Simulation summary

* rhombohedral BaTiO3 in R3m, -1% biaxial strain in the (0001) plane: rigid-ion Morse (force field) (remark: doubtful) cell volume per atom 12.6 Å³ per atom [lab value: unstrained BaTiO3 (R3m): volume 12.84 Å³/atom (diffraction)]
* ZnMg3Se4 in P-43m, no. 215: PET-OMat-S (machine-learned potential) lowest optical phonon frequency at Γ (imaginary shown as negative) 74.90 cm^-1
* ZnBaO2 in P3_121, no. 152: PBE+D3(BJ) calculated bandgap 2.30 eV
* AgFe3Ba2O6 in Fmmm, no. 69: DFT (r2SCAN) calculated band gap on the k-point mesh, which may exceed the true gap (0 if below 0.1 eV) 1.03 eV
* CdZnSeTe in P3m1, +1.6% uniaxial strain along [11-20]: DFT-PBEsol lowest optical phonon frequency at Γ (imaginary shown as negative) 33.30 cm^-1
* Cd2SeTe in R3m, +2% biaxial strain in the (0001) plane: DFT-PBEsol E_strained − E_unstrained 5.432 meV/atom, average in-plane stress (tensile positive) 1.496 GPa
* Sc4ZnMgSe8 in F-43m, no. 216, -1% biaxial strain in the (001) plane: DFT-PBEsol orientationally averaged effective hole mass (harmonic average) 0.334 m₀, E_strained − E_unstrained 1.093 meV/atom, average in-plane stress (tensile positive) -0.698 GPa
* BaSc4Si3 in P4/mmm: DFT (LDA) (remark: doubtful: it includes the strain energy of another functional's geometry) formation enthalpy -0.54 eV/atom
* AlCdS2F in P4/mmm, no. 123: DFT (LDA) formation enthalpy -1.45 eV/atom
* Co2PBr in R3m, no. 160: DFT-PBE formation enthalpy 0.01 eV/atom
* Ti2SrBa3O8 in Amm2, no. 38: MACE-MPA-0 (machine-learned potential) cell volume per atom 15.4 Å³ per atom
* Ge3Bi2Se3Te3 in C2/m: DFT (r2SCAN) electronic density of states near the Fermi level (within about 0.4 eV) 0.192 states/eV per atom